Calculated properties

Ba3ZnSe4 in R-3c / AM05 / volume per atom: 32.2 Å^3/atom
CaMgCu2P2 in P-3m1 / DFT-LDA / volume per atom: 15.8 Å^3/atom
Ti7CoCu8 in Pmm2, [001] axis strained uniaxially by -3% / MACE-MPA-0 (machine-learned potential) / volume per atom: 14.0 Å^3/atom
Cu2CaGeS2Se2 in C2 / r²SCAN / volume per atom: 22.1 Å^3/atom
tetragonal zircon bismuth vanadate in I4_1/amd, biaxially strained by -0.8% in the (100) plane / GGA-PBEsol / volume per atom: 14.1 Å^3/atom [experiment: unstrained BiVO4 (I41/amd): volume 14.63 Å³/atom (diffraction)]
Fe12Co3Ni in Pm-3m / PET-OMat-S (machine-learned potential) / volume per atom: 11.5 Å^3/atom
tungsten mononitride in P6_3/mmc / GGA-PBEsol / volume per atom: 10.0 Å^3/atom [experiment: WN (P-6m2): volume 10.23 Å³/atom (diffraction)]
PbCdTe2 in C2/m / GGA-PBEsol / volume per atom: 30.1 Å^3/atom
Mn3CrCoGe3 in P6_322 / GGA-PBEsol / volume per atom: 12.9 Å^3/atom
PdNiCuSn in Pmmm / DFT-LDA / volume per atom: 13.5 Å^3/atom
YFe2Al2 in I4/mmm / mBEEF / volume per atom: 16.8 Å^3/atom
Hf3GaN2 in Immm / r²SCAN / volume per atom: 14.2 Å^3/atom
KBa2O6I in R-3 / r²SCAN / volume per atom: 16.3 Å^3/atom
cubic cesium lead chloride in Pm-3m / MACE-MPA-0 (machine-learned potential) / volume per atom: 38.1 Å^3/atom [experiment: volume 35.22 Å³/atom (diffraction)]
gold(III) chloride in P2_1/c, biaxially strained by -1% in the (001) plane / r2SCAN+D3(BJ) / volume per atom: 25.7 Å^3/atom [experiment: unstrained AuCl3 (P21/c): volume 26.81 Å³/atom (diffraction)]
Ag2SrO2 in P-3m1 / mBEEF / volume per atom: 16.4 Å^3/atom
krypton in Fm-3m / HSE06+D3 / volume per atom: 56.4 Å^3/atom
sodium hexafluoroaluminate in I4/mmm, at a pressure of 20 GPa / GGA-PBEsol / volume per atom: 11.2 Å^3/atom [experiment: Na3AlF6 (P21/c) at ambient pressure: volume 11.79 Å³/atom (295 K, diffraction)]
CuAgZnSiSe2Te2 in C2 / HSE / volume per atom: 25.6 Å^3/atom
Ba2LaTaO6 in R-3, biaxially strained by -0.5% in the (11-20) plane / GGA-PBEsol / volume per atom: 15.8 Å^3/atom
W3Pt in Pm-3n, biaxially strained by -1% in the (001) plane / r²SCAN / volume per atom: 15.5 Å^3/atom
VNi in Pm-3m / PET-OMat-S (machine-learned potential) / volume per atom: 12.3 Å^3/atom
AgSc2AsSe2 in I-4m2 / MS0 / volume per atom: 28.1 Å^3/atom
LaZn5 in F-43m / r²SCAN / volume per atom: 18.4 Å^3/atom [experiment: LaZn5 (P6/mmm): volume 18.36 Å³/atom (296 K, diffraction)]
Sb4MnSe8 in R-3m / GGA-PBEsol / volume per atom: 24.9 Å^3/atom
ordered Cd0.5Zn0.5Te in R3m / optB88-vdW / volume per atom: 33.0 Å^3/atom
Hf3Pd in Pm-3n / GGA-PBEsol / volume per atom: 19.2 Å^3/atom
germanium in P4_32_12, biaxially strained by -1.5% in the (100) plane / Tersoff (force field) / volume per atom: 21.3 Å^3/atom [experiment: unstrained Ge (P43212): volume 20.45 Å³/atom (diffraction)]
S2As2O9 in P2_1/c, at a pressure of 2 GPa / r2SCAN+D3(BJ) / volume per atom: 12.7 Å^3/atom [experiment: S2As2O9 (P21/c) at ambient pressure: volume 14.13 Å³/atom (diffraction)]
1T-chromium disulfide / rev-vdW-DF2 / volume per atom: 16.8 Å^3/atom
SnPSe in Pnna / r2SCAN+rVV10 / volume per atom: 27.7 Å^3/atom
CsGeO6I in P312 / vdW-DF3-opt2 / volume per atom: 16.9 Å^3/atom